DFT results

Br6 In1 K2 Tl3 (C2, no. 5)
functional: r²SCAN
volume: 36.8 Å³/atom

Ag1 Ba1 Ge1 In2 (Imm2, no. 44)
functional: r²SCAN
remark: doubtful: it relaxed to a cell whose proportions differ from the given one's by over 8%
density of states within about 0.2 eV of the Fermi level: 0.246 states/eV per atom
Drude plasma energy (mean over directions): 3.823 eV
resistivity times mean free path, ρλ (mean over directions): 25.92 10⁻¹⁶ Ω m²

Mg2 S3 Te1 Zn2 (Cm, no. 8)
functional: PBEsol
shear modulus (Hill average): 21.72 GPa
Young's modulus (Hill average): 57.98 GPa
Poisson's ratio (Hill average): 0.335
longitudinal speed of sound in a polycrystal: 4.901 km/s
transverse speed of sound in a polycrystal: 2.442 km/s

GdAlO3 (R-3c)
functional: r²SCAN
volume: 10.3 Å³/atom
experiment: GdAlO3 (Pnma): volume 10.38 Å³/atom (295 K, diffraction)

F6 Rb1 Ta1 (Fm-3m, no. 225), uniaxially strained by +1% along [001]
functional: optB88-vdW
calculated band gap: 6.63 eV

AlB3P2Sb2 (Cmm2), at 6 GPa
functional: PET-MAD-S 1.6 (machine-learned potential)
volume: 16.0 Å³/atom

Al1 Ga2 Sb3 (P6_3mc, no. 186)
functional: HSE06
volume: 29.1 Å³/atom

AgRhS2 (R-3m), on the lattice of AuRhS2
functional: r2SCAN-L
calculated band gap: 0.83 eV

CdZrO3 (Pnma), on the lattice of CaZrO3
functional: G0W0+BSE
refractive index at 589 nm with excitons: 2.307

Al4 As2 Ga1 P3 (I-4m2, no. 119)
functional: HSE06
calculated smallest direct gap: 2.120 eV

Ge1 Sn1 (C2/m, no. 12), external pressure of 2 GPa
functional: PBEsol
remark: without LO-TO splitting
highest zone-center phonon frequency: 273 cm-1

In2 O1 Sc4 (I4/mmm, no. 139)
functional: AM05
calculated band gap: 0.00 eV

Al5 B2 N5 P2 (R3m, no. 160)
functional: HSE06
calculated band gap: 0.00 eV

Li3 Tl1 (Fm-3m, no. 225), external pressure of 1.5 GPa
functional: PBEsol
remark: without LO-TO splitting
highest zone-center phonon frequency: 369 cm-1

half-Heusler TiPdGe, ε_biax = -1.5% in the (110) plane
functional: HSE06
calculated band gap: 0.91 eV

La6 Mo1 O12 (R-3, no. 148), external pressure of 6 GPa
functional: M11-L
calculated band gap: 2.66 eV

Cs2Sr2AsSb (P4mm)
functional: EV93
calculated band gap: 1.63 eV

In4 O9 Sr3 (R3, no. 146), in the unit cell of Sr3Lu4O9
functional: HSE06
mean distance to the nearest neighbour: 2.248 Å
mean distance from the In site to its 6 nearest neighbours: 2.230 Å

Mg2 S1 Se1 (R-3m, no. 166), ε_biax = -1% in the (0001) plane
functional: HSE06
calculated band gap: 2.84 eV

Li1 O4 Sc1 Zn2 (I-42m, no. 121)
functional: r2SCAN+D3(BJ)
mean electron effective mass: 0.41 m_e

Al1 Au1 Ta1 (I4mm, no. 107)
functional: PBEsol
elastic constant C13: 155.6 GPa
elastic constant C33: 192.7 GPa
elastic constant C44: 109.9 GPa
Drude plasma energy (mean over directions): 4.235 eV
Drude plasma energy (in the basal plane): 4.652 eV
Drude plasma energy (along c): 3.243 eV

Cu2 Lu2 S5 Se1 Sr2 (Cm, no. 8)
functional: PET-OMAD-S (machine-learned potential)
volume: 20.8 Å³/atom

AgTeF6 (Fm-3m)
functional: HSE06
density of states within about 0.2 eV of the Fermi level: 0.203 states/eV per atom

Al1 As1 B5 Sb5 (Pm, no. 6)
functional: PBEsol
volume: 18.7 Å³/atom

Ca1 O9 Sr3 Ta2 (P-3m1, no. 164)
functional: r2SCAN+D3(BJ)
hole mass (harmonic mean over directions): 1.397 m_e
highest zone-centre vibration of the computed cell: 888.6 cm⁻¹

Ba1 C2 Mg1 O6 (R-3, no. 148)
functional: PET-OMat-S (machine-learned potential)
volume: 12.8 Å³/atom
experiment: Ba1 C2 Mg1 O6 (R32): volume 12.21 Å³/atom (diffraction)

beta-BiAsO4
functional: LDA
volume: 12.5 Å³/atom
experiment: volume 12.58 Å³/atom (diffraction)

Ag2Ga2TeS3 (C2)
functional: PBEsol
remark: doubtful
mean electronic relative permittivity: 8.797
long-wavelength refractive index (mean over directions): 2.966

HfSeH2 (Pmn21), +2% uniaxial strain along [100]
functional: PET-OMAD-S (machine-learned potential)
remark: without LO-TO splitting
highest zone-center phonon frequency: 1360 cm-1

Si7 Sn1 (Cmm2, no. 35)
functional: revM06
calculated band gap: 1.71 eV

As1 Ba2 Rb2 Sb1 (P4mm, no. 99)
functional: PET-MAD-S 1.6 (machine-learned potential)
remark: without LO-TO splitting
highest zone-center phonon frequency: 125 cm-1

B1 C1 Zr2 (Amm2, no. 38)
functional: rVV10
density of states within about 0.2 eV of the Fermi level: 0.463 states/eV per atom
mean Fermi velocity: 3.933 10⁵ m/s